| Formula | Symmetry | System | Method | Theoretical VBM–CBM gap [eV] | expt. |
|---|---|---|---|---|---|
| SnO | Cmce, orthorhombic | started as Cmce | HSE06@PBE | 2.15 | SnO (P4/nmm): band gap 0.7 eV |